Computed values

formula; space group; case; theory; result; experiment
CsAuH₃; No. 139; -; DFT (PBEsol); electron band mass 0.34 mₑ; -
Ba₃SrNb₂O₉; No. 164; biaxial ε∥ = -1.5%, (101̄0) plane; r²SCAN+D3(BJ)+SOC; atomic volume 15.2 Å³ per atom; unstrained Ba3SrNb2O9 (P63/mmc): volume = 16.33 Å³/atom (diffraction)